Task: estimate the r²SCAN result for hexagonal B2 Ru3 Sc1 (P6/mmm).
Answer: ΔE$_{f}$ -0.48 eV/atom

Q: What does r²SCAN give for orthorhombic Eu1 In1 Zn1 (Pnma)?
A: The maximum on-site magnetic moment is 6.85 Bohr magnetons, the μ$_{0M}$ is 0.00 T, the abs((N_↑ − N_↓)/(N_↑ + N_↓)) at E$_{F}$ is 0.00 % and the magnetic energy difference ΔE = E$_{other}$ − E$_{FM}$ (lowest-energy other order) is -7 meV per magnetic atom.
When Eu1 In1 Zn1 (alloy, Imma) is measured, the saturation moment per atom is 2.333 μB (in a saturating field, 5 K, magnetisation).

Q: What does Boltzmann equation in PET-MAD, on a structure that the potential relaxed and DFT didn't give for Cu2SiTe3 (Cmc21) (temperature: 300)?
A: The directionally averaged lattice contribution to the thermal conductivity at room temperature (MLFF + BTE) is 6.10 W/(m K), the phonon thermal conductivity in the direction of highest conductivity at room temperature from Boltzmann transport calculations with an ML potential is 6.79 W/(m K), the lowest principal lattice thermal conductivity (LTC) at room temperature from a phonon BTE calculation with a machine learning potential (MLP) is 5.58 W/(m K), the lattice thermal conductivity anisotropy ratio κ$_{max}$/κ$_{min}$ at room temperature (BTE, machine-learned potential) is 1.22, the isotopically pure mean κ$_{L}$ at room temperature (MLIP, BTE) is 6.22 W/(m K) and the mean relative phonon linewidth at room temperature (BTE, machine-learning potential) is 1.35 %.

Task: estimate the r²SCAN result for monoclinic Al3 B1 S6 (Pc).
Answer: mean atomic volume 20.2 Å³ per atom

Q: What does r²SCAN give for a (10$\bar{1}$7)-oriented rhombohedral Hf1 Mo1 Nb6 Ti2 surface (R$\bar{3}$m)?
A: The E$_{vac}$ − E$_{F}$ is 4.22 eV.

Q: What does r2SCAN, harmonic give for rhombohedral Ba1 F6 Sn1 (R$\bar{3}$) (element: Sn)?
A: The RMS displacement of Sn along one axis at 298 K (r2SCAN) is 0.088 Å.

Q: What does r²SCAN give for hexagonal Cu1 La1 O2 (P6$_{3}$/mmc) (temperature: 300, grain: 1000)?
A: The r2SCAN-BTE phonon thermal conductivity at room temperature, maximised over all directions is 15.80 W/(m K), the average lattice thermal conductivity κ$_{L}$ at room temperature without isotope scattering (Boltzmann transport equation, r2SCAN) is 13.52 W/(m K), the four-phonon scattering rate of heat-carrying phonons normalized to their total rate at room temperature (Boltzmann equation, r2SCAN functional) is 15.2 %, the thermal-conductivity-weighted median phonon mean free path at room temperature from r2SCAN BTE calculations is 116.3 nm, the κ$_{L}$ along a at room temperature (BTE, r2SCAN) is 12.30 W/(m K) and the κ$_{lat}$,b (300 K, BTE, r2SCAN) is 12.30 W/(m K).

Q: What does r²SCAN give for Sc4SbSeBr4 (P3m1)?
A: The lowest plasma energy ħω_p over all polarisations is 0.02 eV, the principal plasma energy ratio ħω_p,mid/ħω_p,max is 1, the solar absorptance α$_{s}$ (flat surface) is 66 %, the luminous transmittance in daylight (200 nm film) is 4 %, the plasmonic quality factor −ε$_{1}$/ε$_{2}$ at 555 nm is 0.00 and the R(555 nm) is 14 %.

Task: estimate the r²SCAN result for hexagonal Ca1 Ga2 N2 (P$\bar{6}$m2).
Answer: bulk modulus K 133 GPa

Task: estimate the HSE06 result for tetragonal Ga1 Li1 O2 (I$\bar{4}$2d) (temperature: 300).
Answer: lattice thermal conductivity along the c axis at room temperature (BTE, HSE06) 29.88 W/(m K)
Measurements on Ga1 Li1 O2 (Pna21) find a thermal conductivity of 17 W/(m K) (single crystal, 295 K, 3-omega).

Task: estimate the r²SCAN result for tetragonal Mn3 N4 Ni1 (I4/mmm).
Answer: maximum on-site magnetic moment 3.25 Bohr magnetons, μ$_{0M}$ 0.00 T, abs((N_↑ − N_↓)/(N_↑ + N_↓)) at E$_{F}$ 0.00 % and magnetic energy difference ΔE = E$_{other}$ − E$_{FM}$ (lowest-energy other order) -102.1 meV per magnetic atom

Task: estimate the r²SCAN result for a (101)-oriented tetragonal Ag2 Ge1 Mg1 S4 surface (I$\bar{4}$2m).
Answer: specific surface energy 0.48 J/m2